First-principles data

formula	space group	system	functional	remark	highest zone-center phonon [cm⁻¹]	experiment
Au3Pt	C2/m	biaxially strained by +2.4% in the (001) plane	r2SCAN	without LO-TO splitting	153	-
Al2In3P2Sb3	R3m	under uniaxial strain of +3% in the [1-100] direction	r2SCAN	without LO-TO splitting	417	-
CsMgSbBr6	P312	at 6 GPa	PBEsol	without LO-TO splitting	302	-
SnSrTe2	Cm	-	PBEsol	without LO-TO splitting	147	-
Ca2Y2AgAuTe6	Amm2	-1% biaxial strain in the (001) plane	r2SCAN	without LO-TO splitting	180	-
NiMn2CoFe2	P4mm	-	PBEsol	doubtful; without LO-TO splitting	278	-
Mg2NiAg	Fm-3m	-	LDA	without LO-TO splitting	293	-
Au4MnHf	P4/mmm	-	HSE06	without LO-TO splitting	172	-
InMgLiO3	Imm2	-	MACE-MPA-0+D3(BJ) (machine-learned potential)	without LO-TO splitting	570	-
Ti3Te5Se	R3	-	r2SCAN+D3(BJ)	without LO-TO splitting	278	-
BaNiSn2	R-3m	on the lattice of BaPdSn2	MACE-MPA-0 (machine-learned potential)	without LO-TO splitting	124	-
ScYGe2O7	C2	biaxially strained by -2.4% in the (001) plane	HSE06	without LO-TO splitting	964	-
hexagonal molybdenum monophosphide	-	-	HISS	without LO-TO splitting	437	highest zone-centre phonon = 409 cm⁻¹ (single crystal, Raman at room temperature)
HgNiYGe2	I-4m2	(001) plane strained biaxially by +2.25%, remaining dimensions unchanged	HISS	without LO-TO splitting	274	-
Sc3S2	R-3m	strained +4.5% in shear between [11-20] and [0001]	HSE06	without LO-TO splitting	357	-
Au2CaSr	Fm-3m	-	r2SCAN	without LO-TO splitting	168	-